DFT results

PbZnTe₂ [P3m1] by PBEsol -> formation energy -0.23 eV/atom
Zr₄Sn₂CN [P-3m1] by PBEsol -> density of states within about 0.2 eV of the Fermi level 0.406 states/eV per atom
HfZrVTe₆ [P3m1], uniaxially strained by +3% along [1-100] by PBE+D3(BJ) (remark: doubtful) -> energy relative to the unstrained cell 4.084 meV/atom
Fe₃NiB₄ [Cm], uniaxially strained by -0.5% along [100] by PBE -> calculated band gap 0.00 eV
AgCuAl₃ [Cm] by PET-OMAD-S (machine-learned potential) -> lowest optical phonon at the zone centre (negative if imaginary) 85.53 cm⁻¹
rutile GeO₂, (001)-plane biaxial strain: +1.6%, cell clamped out of plane by LDA (remark: doubtful) -> calculated smallest direct gap 1.632 eV [measured: unstrained GeO2 (rutile, P42/mnm): band gap 4.68 eV]
β-GaSe [P63/mmc], +1.6% biaxial strain in the (0001) plane by PBE+D3(BJ) (remark: without LO-TO splitting) -> highest zone-center phonon 297 cm-1 [measured: unstrained GaSe (hexagonal layered (beta), P63/mmc): highest zone-centre phonon 306.4 cm⁻¹ (single crystal, Raman scattering)]
MgBeSe₄ [P2₁/c] by PBE -> mean distance from the Se site to its 4 nearest neighbours 2.564 Å
Ir₃Co₇ [P3m1], under biaxial strain of +0.5% in the (0001) plane by PBEsol -> volume 11.9 Å³/atom
cubic BaTiO3 [Pm-3m] by PBE+U -> volume 13.2 Å³/atom [measured: volume 12.89 Å³/atom (diffraction)]
BN [P-6m2], +2% biaxial strain in the (0001) plane by LDA (remark: without LO-TO splitting) -> highest zone-center phonon 1282 cm-1 [measured: unstrained BN (hexagonal, AA' stacking, P63/mmc): highest zone-centre phonon 1366 cm⁻¹ (Raman spectroscopy)]
Ta₃Sn [Pm-3m] by PBE -> density of states within about 0.2 eV of the Fermi level 1.003 states/eV per atom
WCoCuAl [P4mm], uniaxially strained by +1% along [100] by MACE-MPA-0 (machine-learned potential) -> energy relative to the unstrained cell 0.626 meV/atom, uniaxial stress, positive in tension 1.498 GPa
ordered Ge₀.₆₂₅Si₀.₃₇₅ [P3m1], (0001)-plane biaxial strain: +1.5%, cell clamped out of plane by GFN1-xTB (tight binding) -> energy relative to the unstrained cell 5.666 meV/atom, mean in-plane stress, positive in tension 2.479 GPa
ordered W₀.₅Mo₀.₅O₃ [P4cc], (100)-plane biaxial strain: -1.5%, cell clamped out of plane by PBEsol -> lowest optical phonon at the zone centre (negative if imaginary) -185.1 cm⁻¹
LiCaGa [P-6m2], under biaxial strain of -0.8% in the (0001) plane by PBEsol -> density of states within about 0.2 eV of the Fermi level 0.860 states/eV per atom, energy relative to the unstrained cell 0.742 meV/atom, mean in-plane stress, positive in tension -0.665 GPa
Ba3Mo2MnO9 [P63/mmc] by PBE+U -> formation energy -2.62 eV/atom
SnSi₃CGe₃ [Cm], uniaxially strained by +1% along [100] by PET-OMAD-S+D3(BJ) (machine-learned potential) -> energy relative to the unstrained cell 0.765 meV/atom, uniaxial stress, positive in tension 1.282 GPa
In2PCl [P-6m2], at 2 GPa by rev-vdW-DF2 (remark: doubtful: the gap is so narrow that the bands may be crossed or inverted) -> calculated band gap 0.02 eV
Ga4AlAs5 [I-4] by PBEsol -> density 4.969 g/cm³, mean distance to the nearest neighbour 2.453 Å, lattice constant a 8.959 Å, lattice constant c 5.666 Å, mean distance from the As site to its 4 nearest neighbours 2.454 Å
Pd₂Si [P-62m] by r2SCAN (remark: doubtful: it includes the strain energy of another functional's geometry) -> formation energy -0.68 eV/atom [measured: formation enthalpy -240 kJ/mol (298 K)]
Sb₂STe₂ [P3m1], under biaxial strain of -1.2% in the (0001) plane by PET-MAD-S 1.6+D3(BJ) (machine-learned potential) -> volume 29.3 Å³/atom
Ca₃LaGe₈ [P-4m2], under biaxial strain of +1% in the (100) plane by PET-OMAD-S (machine-learned potential) -> volume 23.1 Å³/atom
Ta₂RuNiSi₂ [R-3m] by revPBE -> calculated band gap 0.00 eV